DFT results

compound, space group, case, functional, remark, calculated electronic band gap [eV], measured
TiTaMoIr, F-43m, "(110) face, film thickness 6.6 Å", HSE, -, 0.0, -
scheelite scandium vanadate, -, "(101) face, film thickness 8.8 Å", HSE, -, 4.4, "bulk ScVO4 (I41/amd): optical gap = 3.49 eV (77 K, lowest band of the luminescence excitation spectrum)"
CrPt, P4/mmm, "(101) face, film thickness 13.0 Å", PBEsol+DMFT, not the ground state, 0.0, -
Ag2CuAl2, R-3m, "(10-11) face, film thickness 9.9 Å", HSE, -, 0.0, -
BaMnRuP2, I-4m2, -, PBEsol+DMFT, -, 0.0, -
lithium zinc germanate (Li2ZnGeO4), Pmn2_1, "(110) face, film thickness 8.2 Å", r²SCAN+rVV10, -, 3.7, -
ZrFe4Si2, P4_2/mnm, "(100) face, film thickness 6.8 Å", HSE, -, 0.0, -
CaSn2Se3, C2/m, -, HSE, -, 0.8, -
La6IrCo, R-3, "(10-10) face, film thickness 7.8 Å", HISS, -, 0.0, -
HfCrN, P4/nmm, -, HSE, -, 0.0, -
In3SeF7, P3m1, -, B3LYP, -, 3.9, -
Cs4BeP2, R-3m, "(11-20) surface, 12.0 Å film", HSE, -, 1.0, -
Ag3Al7, C2/m, "(110) face, film thickness 5.8 Å", HSEsol, -, 0.0, -
RhPt2Al3, P4/mmm, "(110) face, film thickness 10.3 Å", HSE, -, 0.0, -
BaSr2Fe2O6, I4/mmm, "(101) surface, 7.6 Å film", HSE, not the ground state, 2.1, -
CsK3Te2Cl8I4, P-4m2, -, GGA-PBEsol, -, 1.6, -